vdW-DF3-opt1 run on hexagonal Cu1 Ge1 La1 (P-6m2, No. 187) (remark: without LO-TO splitting) finished: maximum zone-center phonon frequency (no LO-TO splitting) = 223 cm-1
SevenNet-0+D3(BJ) (machine-learned potential) run on Ba2BiNbO6 (C2/m) (remark: without LO-TO splitting) finished: maximum zone-center phonon frequency (no LO-TO splitting) = 737 cm-1
SevenNet-l3i5 (machine-learned potential) run on In4Ga3P6Sb (R3m) (remark: without LO-TO splitting) finished: maximum zone-center phonon frequency (no LO-TO splitting) = 355 cm-1
DFT (LDA) run on α-ZrCr2 (remark: without LO-TO splitting) finished: maximum zone-center phonon frequency (no LO-TO splitting) = 362 cm-1
MACE-MPA-0+D3(BJ) (machine-learned potential) run on SrCa2Sc4O9 (R32) (remark: without LO-TO splitting) finished: maximum zone-center phonon frequency (no LO-TO splitting) = 724 cm-1
MACE-MPA-0 (machine-learned potential) run on tetragonal Al4 Mn2 Sc1 (I4/mmm, No. 139) (remark: without LO-TO splitting) finished: maximum zone-center phonon frequency (no LO-TO splitting) = 348 cm-1
r2SCAN+D3(BJ)-ATM run on Mg4S2I3Br (Cm) (remark: without LO-TO splitting) finished: maximum zone-center phonon frequency (no LO-TO splitting) = 335 cm-1
SevenNet-0 (machine-learned potential) run on trigonal Al5 As5 In1 P1 (P3m1, No. 156) (remark: without LO-TO splitting) finished: maximum zone-center phonon frequency (no LO-TO splitting) = 346 cm-1
DFT-PBEsol run on Pt5Al (P4/mmm) (remark: without LO-TO splitting) finished: maximum zone-center phonon frequency (no LO-TO splitting) = 350 cm-1
PET-OMAD-S (machine-learned potential) run on Cs2Hg2Se3 (C2/m) (remark: without LO-TO splitting) finished: maximum zone-center phonon frequency (no LO-TO splitting) = 186 cm-1
DFT-PBEsol run on CoFePdNi (P2/m) (remark: without LO-TO splitting) finished: maximum zone-center phonon frequency (no LO-TO splitting) = 292 cm-1
DFT (LDA) run on cubic Bi1 Co1 Ti1 (F-43m, No. 216) (remark: without LO-TO splitting) finished: maximum zone-center phonon frequency (no LO-TO splitting) = 250 cm-1
EAM (force field) run on hexagonal Ag1 Pd2 Zr1 (P6_3/mmc, No. 194) (remark: without LO-TO splitting) finished: maximum zone-center phonon frequency (no LO-TO splitting) = 196 cm-1
MACE-MPA-0 (machine-learned potential) run on cubic Au1 Bi1 F6 (Fm-3m, No. 225) (remark: without LO-TO splitting) finished: maximum zone-center phonon frequency (no LO-TO splitting) = 459 cm-1
MACE-MPA-0 (machine-learned potential) run on Ga2AlAs3 (Cm) (remark: without LO-TO splitting) finished: maximum zone-center phonon frequency (no LO-TO splitting) = 329 cm-1
DFT-PBEsol run on monoclinic Hf1 Ni3 P4 Pd1 Ti2 (Pm, No. 6) (remark: without LO-TO splitting) finished: maximum zone-center phonon frequency (no LO-TO splitting) = 430 cm-1
DFT-PBEsol run on cubic Ag1 Cl6 La1 Rb2 (Fm-3m, No. 225) (remark: without LO-TO splitting) finished: maximum zone-center phonon frequency (no LO-TO splitting) = 295 cm-1
DFT-PBEsol run on tetragonal Co1 Ge6 La1 (P4/mmm, No. 123) (remark: without LO-TO splitting) finished: maximum zone-center phonon frequency (no LO-TO splitting) = 219 cm-1
PET-OMAD-S (machine-learned potential) run on MgSnSb2 (I-42d) (remark: without LO-TO splitting) finished: maximum zone-center phonon frequency (no LO-TO splitting) = 253 cm-1
SevenNet-0 (machine-learned potential) run on orthorhombic Au1 Ca1 O2 (Cmmm, No. 65) (remark: without LO-TO splitting) finished: maximum zone-center phonon frequency (no LO-TO splitting) = 524 cm-1
DFT-PBEsol run on tetragonal Mo1 Pd4 (I4/m, No. 87) (remark: without LO-TO splitting) finished: maximum zone-center phonon frequency (no LO-TO splitting) = 219 cm-1
PET-OMat-S (machine-learned potential) run on tetragonal ordered IrGa0.2Al0.8 (P4/mmm, No. 123) (remark: without LO-TO splitting) finished: maximum zone-center phonon frequency (no LO-TO splitting) = 404 cm-1
PET-OMat-S (machine-learned potential) run on tetragonal Co1 Ge4 Pd3 Sr2 (P-4m2, No. 115) (remark: without LO-TO splitting) finished: maximum zone-center phonon frequency (no LO-TO splitting) = 224 cm-1
DFT-PBEsol run on tetragonal ordered Hf0.5Ti0.5Zn2Al3 (I-42m, No. 121) (remark: without LO-TO splitting) finished: maximum zone-center phonon frequency (no LO-TO splitting) = 354 cm-1
rVV10 run on CS2 (P42/mnm) (remark: without LO-TO splitting) finished: maximum zone-center phonon frequency (no LO-TO splitting) = 1483 cm-1; vs measured: CS2 (Cmce): highest zone-centre phonon 1530 cm⁻¹ (ATR infrared)
DFT-PBEsol run on tetragonal Ge1 P1 Pt5 (P4/mmm, No. 123) (remark: without LO-TO splitting) finished: maximum zone-center phonon frequency (no LO-TO splitting) = 356 cm-1
DFT-PBEsol run on K2BaSiSe4 (I-42m) (remark: without LO-TO splitting) finished: maximum zone-center phonon frequency (no LO-TO splitting) = 398 cm-1
DFT-PBEsol run on SrCu2O2 (I41/amd) (remark: without LO-TO splitting) finished: maximum zone-center phonon frequency (no LO-TO splitting) = 612 cm-1
DFT-PBEsol run on MgCo2B2 (I4/mmm) (remark: without LO-TO splitting) finished: maximum zone-center phonon frequency (no LO-TO splitting) = 576 cm-1
MACE-MPA-0 (machine-learned potential) run on Pb4Zr3O10 (I4/mmm) (remark: without LO-TO splitting) finished: maximum zone-center phonon frequency (no LO-TO splitting) = 727 cm-1
PET-OMAD-S (machine-learned potential) run on rhombohedral Br1 Cl2 Rb1 (R-3m, No. 166) (remark: without LO-TO splitting) finished: maximum zone-center phonon frequency (no LO-TO splitting) = 272 cm-1
PET-OMat-S (machine-learned potential) run on monoclinic ordered BeHgSe1.5Te0.5 (Cm, No. 8) (remark: without LO-TO splitting) finished: maximum zone-center phonon frequency (no LO-TO splitting) = 542 cm-1